Calculated properties

We ran GGA-PBEsol on TaMoRuCo in Pmmm and found that its mass per unit volume is 12.94 g/cm³, its ⟨d_NN⟩ is 2.661 Å, its cell parameter a is 3.675 Å, its lattice constant b is 3.849 Å, its unit-cell edge length c is 3.964 Å and its ⟨d_NN⟩ (Ta site, 12-fold coordination) is 2.709 Å.
We ran GGA-PBEsol on SrEu in Cmmm and found that its compression modulus is 14 GPa.
When ZrSi3O8 in C2 is calculated with LAK, the effective mass of electrons is 0.63 m_e.
We ran GGA-PBEsol on tetragonal PTO and found that its cell parameter a is 3.875 Å, its mass per unit volume is 7.997 g/cm³ and its ⟨d_NN⟩ is 1.999 Å. When PbTiO3 (P4mm) is measured, a = 3.904, c = 4.157 Å (295 K, experimental ambient value quoted from Joseph et al.) and the density is 7.97 g/cm³ (tetragonal perovskite).
We ran GGA-PBEsol on InGa4P4Sb in R3m and found that its E_form is -0.25 eV/atom.
When K2MoAgBr6 in Fm-3m is calculated with revPBE, the total magnetic moment per atom is 0.30 μB per atom.
We ran GGA-PBEsol on ScGaN2 in R-3m (uniaxial strain ∥ [0001]: -0.75%) and found that its effective mass of electrons is 0.50 m_e.
When AgGaOS in P3m1 (at 7.5 GPa) is calculated with SevenNet-l3i5 (machine-learned potential), the volume per atom is 15.4 A^3/atom.
When CoPtPdRu in Pmmm is calculated with GGA-PBE, the total magnetic moment per atom is 0.83 μB per atom.
When PbSrZrSnO6 in P4/mmm (P = 5 GPa) is calculated with HSE06@PBE, the computed VBM–CBM gap is 4.01 eV.
We ran GGA-PBE on MgMn2Se3 in Cmcm ((001) biaxial strain, ε_∥ = +3%, ε_⊥ = 0) and found that its total magnetic moment per atom is 0.00 μB per atom.
We ran r²SCAN+D3(BJ) on MgHgBr4 in P-4m2 (remark: doubtful: it includes the strain energy of another functional's geometry) and found that its E_form is -1.27 eV/atom.
When B2NP in Cm (-0.75% (001) biaxial strain) is calculated with GGA-PBEsol, the cell parameter a is 10.64 Å, the lattice constant b is 2.852 Å, the unit-cell edge length c is 6.976 Å, the mass per unit volume is 3.259 g/cm³, the ⟨d_NN⟩ is 1.682 Å and the d_min(B–first shell) is 1.540 Å.
We ran PET-OMat-S (machine-learned potential) on HfTa3C4 in C2/m and found that its Voigt–Reuss–Hill shear modulus is 186.8 GPa, its Young's modulus E in the Hill approximation is 461.6 GPa, its ν_H is 0.235, its speed of sound (longitudinal, polycrystalline) is 6.236 km/s, its polycrystalline transverse sound velocity is 3.668 km/s and its θ_D from elastic constants is 536.2 K.
We ran LDA (VWN) on ZrTiMo2Si4 in Pmm2 and found that its DOS near E_F (about ±0.2 eV) is 0.618 states/eV per atom.
We ran GGA-PBE on Ti2TaVSe8 in Cmm2 (remark: doubtful: it includes the strain energy of another functional's geometry) and found that its E_form is -0.76 eV/atom.
When Co2NiPt3 in P-3m1 is calculated with GGA-PBE, the volume per atom is 13.6 A^3/atom.
When LiAg2Cd in Fm-3m is calculated with GGA-PBE, the mass per unit volume is 7.697 g/cm³, the ⟨d_NN⟩ is 2.863 Å, the cell parameter a is 6.613 Å and the ⟨d_NN⟩ (Cd site, 8-fold coordination) is 2.863 Å.
When Sc4InN5 in C2/m is calculated with r²SCANh, the computed direct gap E_g,dir is 2.350 eV.
When Fe2SeO6 in P321 is calculated with PBE+U, the volume per atom is 10.4 A^3/atom.
When Pd2AuIn in Fm-3m (P = 5 GPa) is calculated with GGA-PBEsol, the DOS near E_F (about ±0.2 eV) is 0.371 states/eV per atom and the avg. Fermi velocity v_F is 9.178 10⁵ m/s.
We ran GGA-PBEsol on pyrite-type magnesium ditelluride and found that its computed direct gap E_g,dir is 1.006 eV.
We ran SevenNet-l3i5 (machine-learned potential) on ScAuZr2O6 in I-42m and found that its volume per atom is 13.0 A^3/atom.
When GaAlN2 in P3m1 is calculated with rSCAN, the computed VBM–CBM gap is 3.02 eV.